Simulation summary

S1 Zn1 (P6$_3$mc, #186) / DFT (PBEsol) / unit-cell edge length a 3.786 angstrom / c 43.30 angstrom / calculated density 4.214 g cm⁻³ / mean nearest-neighbour (NN) spacing 2.319 angstrom / smallest first-neighbour distance of sulfur 2.318 angstrom / longest S bond length in the first coordination shell 2.323 angstrom [experiment: S1 Zn1 (phase not stated): density 4.1 g/cm³]
mitrofanovite Pt$_3$Te$_4$ (R$\bar{3}$m, #166) / rev-vdW-DF2 / unit-cell edge length a 4.023 angstrom / c 35.80 angstrom / calculated density 10.88 g cm⁻³ / mean nearest-neighbour (NN) spacing 2.663 angstrom [experiment: a = 3.99, c = 35.4 Å (trigonal layered mitrofanovite, single crystal, hexagonal setting, synchrotron X-ray diffraction)]
Mg2CdO3 (C2/m) / DFT (PBEsol) / unit-cell edge length a 13.59 angstrom / lattice parameter b 3.096 angstrom / c 6.262 angstrom / calculated density 5.425 g cm⁻³ / mean nearest-neighbour (NN) spacing 2.128 angstrom / conventional unit cell angle β 103.8 degrees
O4 S1 Zn2 (P2/c, #13), (001) biaxial strain, ε = -1.5% / PBE+D3(BJ) / unit-cell edge length a 5.435 angstrom / lattice parameter b 4.337 angstrom / c 8.293 angstrom / calculated density 3.858 g cm⁻³ / mean nearest-neighbour (NN) spacing 1.666 angstrom / smallest first-neighbour distance of oxygen 1.476 angstrom
NaBaHfBiO6 (I-4m2) / r2SCAN meta-GGA / unit-cell edge length a 5.858 angstrom / c 8.284 angstrom / calculated density 7.520 g cm⁻³ / mean nearest-neighbour (NN) spacing 2.233 angstrom
Fe2 Mn1 Ni3 (P4/mmm, #123) / DFT-LDA / unit-cell edge length a 2.392 angstrom / c 10.66 angstrom / calculated density 9.332 g cm⁻³ / mean nearest-neighbour (NN) spacing 2.392 angstrom / smallest first-neighbour distance of iron 2.392 angstrom / longest Fe bond length in the first coordination shell 2.472 angstrom
Ge2 Mo1 Si4 W2 (Cm, #8), [010] axis strained uniaxially by -4.5% / DFT (PBEsol) / unit-cell edge length a 8.635 angstrom / lattice parameter b 3.086 angstrom / c 9.859 angstrom / calculated density 9.855 g cm⁻³ / mean nearest-neighbour (NN) spacing 2.583 angstrom / smallest first-neighbour distance of germanium 2.623 angstrom
Hf2 N6 Ti1 Zr3 (P3m1, #156), (0001) biaxial strain, ε = -3.6% / DFT (PBEsol) / unit-cell edge length a 3.055 angstrom / c 15.99 angstrom / calculated density 9.794 g cm⁻³ / mean nearest-neighbour (NN) spacing 2.191 angstrom / smallest first-neighbour distance of hafnium 2.187 angstrom / longest Hf bond length in the first coordination shell 2.201 angstrom
SnSiGe2 (R3m), -2% biaxial strain in the (0001) plane / DFT (PBEsol) / unit-cell edge length a 4.035 angstrom / c 40.87 angstrom / calculated density 5.049 g cm⁻³ / mean nearest-neighbour (NN) spacing 2.461 angstrom / smallest first-neighbour distance of silicon 2.383 angstrom / longest Si bond length in the first coordination shell 2.447 angstrom
AuCo4GaS8 (F-43m) / DFT (PBE) / unit-cell edge length a 9.694 angstrom / calculated density 5.534 g cm⁻³ / mean nearest-neighbour (NN) spacing 2.273 angstrom / smallest first-neighbour distance of gold 2.419 angstrom / longest Au bond length in the first coordination shell 2.419 angstrom
ordered PbTe$_{0.5}$S$_{0.5}$ (P4/mmm, #123) / DFT (PBE) / unit-cell edge length a 4.469 angstrom / c 6.319 angstrom / calculated density 7.552 g cm⁻³ / mean nearest-neighbour (NN) spacing 3.160 angstrom / smallest first-neighbour distance of sulfur 3.160 angstrom / longest S bond length in the first coordination shell 3.160 angstrom
Ba1 O8 P2 Sn1 (C2/m, #12), [001] axis strained uniaxially by +0.8% / DFT (PBEsol) / unit-cell edge length a 8.194 angstrom / lattice parameter b 5.250 angstrom / c 7.940 angstrom / calculated density 4.349 g cm⁻³ / mean nearest-neighbour (NN) spacing 1.682 angstrom / smallest first-neighbour distance of tin 2.010 angstrom [experiment: Ba1 O8 P2 Sn1 (C2/m): a = 8.214, b = 5.246, c = 7.894 Å (single crystal, single-crystal X-ray diffraction, on the paper's own axes); unstrained Ba1 O8 P2 Sn1 (C2/m): density 4.369 g/cm³ (single crystal, 298 K, X-ray density, single-crystal X-ray diffraction)]